[HSE06] HgAg2Cl5 in C2/c, no. 15: theoretical bandgap energy = 0.9 eV
[Boltzmann transport at a constant relaxation time (r2SCAN's bands fitted to HSE06's, with spin-orbit coupling)] PtZnNa2O4 in P2/c, no. 13, temperature: 600, bands: hse06, doping: 19: Seebeck coefficient at 600 K and a hole concentration of 10¹⁹ cm⁻³ in the constant relaxation time approximation = 555 uV/K, m*_cond (10¹⁹ holes/cm³, 600 K) = 6.82 m₀, complexity factor at 600 K under 10¹⁹ cm⁻³ hole doping = 0.4, maximum p-type power factor at 600 K (τ = 10 fs) = 9.9 μW/(cm K²), maximum p-type power factor along the best axis at 600 K (τ = 10 fs) = 15.6 μW/(cm K²), thermoelectric power factor (PF) anisotropy ratio, best/worst axis, with hole doping optimised for the best axis (T = 600 K) = 3.0
[HSE06] Cu3PSe3S in Cm, no. 8: ΔHf = -0.3 eV/atom
[r2SCAN] Co3MnSi4(2-1-13) slab in R3, no. 146: surface energy γ = 2.1 J/m²
[HSE06] ordered Mg0.75Zn0.25Se in Pmn21, no. 31: theoretical direct gap Eg^dir = 3.39 eV
[DD-r2SCANH] alpha-NaVO3 in C2/c: offset of the lowest direct gap above the band gap computed with DD-r²SCANH = 0.03 eV
[r2SCAN] Zn2MgTe3 in Imm2, no. 44: ΔHf = -0.7 eV/atom
[r2SCAN] Y5SiSe4 in I4/m, no. 87: ΔHf = -1.9 eV/atom
[Boltzmann equation in the hybrid HSE06, with Si's mass set to 72.6] CaSi2O5 in Pbam, temperature: 300, mass of: Si, mass: 72.6: average lattice thermal conductivity at 300 K from the Boltzmann transport equation (HSE06, mass of one element changed) = 13.13 W/m-K, κL along the highest-κL direction with one element's mass modified (BTE, HSE06, 300 K) = 16.74 W/m-K, HSE06 Boltzmann-transport lattice thermal conductivity κl along the poorest-conducting direction at 300 K after mass substitution on one element = 10.00 W/m-K, κL,max/κL,min at 300 K (HSE06 phonon BTE, mass of one element altered) = 1.67, directionally averaged lattice thermal conductivity of the isotopically pure crystal at 300 K from the Boltzmann transport equation using HSE06, with an altered atomic mass for one element = 13.27 W/m-K, mean frequency-normalised phonon broadening at 300 K from HSE06 Boltzmann transport with one element's atomic mass artificially changed = 1.13 %
[r2SCAN+rVV10] Bi4Au4Rb in P42/nmc, no. 137: ΔHf = -0.1 eV/atom
[r2SCAN] Al2Cu3Pd4(114) slab in I4/mmm, no. 139: work function φ = 4.6 eV
[r2SCAN-L] ZnLa2BaO5 in I4/mcm, no. 140, element: Ba: change of ¹³⁷Ba's mean shielding with volume = 11.2 ppm per %, largest span of ¹³⁷Ba's shielding = 61 ppm
[r2SCAN] Pb2Zr6O in P4/mnc, no. 128: total magnetic moment per atom = 0.0 μB/atom
[HSE06] sodium trivanadate (NaV3O8) in P21/m, no. 11: theoretical bandgap energy = 3.0 eV
[r2SCAN+rVV10] AlTi2Ge3 in Amm2, no. 38: K0 = 123 GPa
[r2SCAN+rVV10] ditellurium pentoxide (Te2O5) in P21, no. 4: volumetric mass density = 5.76 g/cm^3, ΔE vs. competing phases = 1 meV per atom, atomisation energy per atom = 3.82 eV/atom; vs measured: density 5.69 g/cm³
[r2SCAN+D4] rhodium diantimonide (RhSb2) in P-1, no. 2: ΔHf = -0.3 eV/atom
[r2SCAN] HfCa4N4 in P-1, no. 2: ΔHf = -1.4 eV/atom
[TASK] 2H-molybdenum disulfide in P63/mmc, no. 194: theoretical min. direct gap minus Eg (TASK mGGA) = 0.77 eV
[r2SCAN] Ir3Zr2Si5 in Ibam, no. 72: total magnetic moment per atom = 0.0 μB/atom
[r2SCAN's bands fitted to HSE06's (with spin-orbit coupling)] BeHgTe2 in I-42d, no. 122: HSE06 band gap of the underlying bands, including spin–orbit coupling = 1.56 eV
[r2SCAN] titanyl sulfate (TiO(SO4)) in Pnma, no. 62: V/N = 14 A^3/atom; vs measured: volume 12.95 Å³/atom (298 K, diffraction)
[r2SCAN] Mg2Ge3O8 in C2/m, no. 12: highest principal lattice thermal conductivity (LTC) at 300 K from an r2SCAN phonon BTE calculation = 24.60 W/m-K
[r2SCAN] CoFe2B2 in P4/mbm, no. 127: width of the photon-energy range with indefinite permittivity = 0.00 eV, CIE 1976 a,b chroma = 0.0, CIE 1976 lightness (L*) = 77, colour coordinate a* = 0.00, b* value = 0.0, middle principal plasma frequency normalised by the highest = 0.76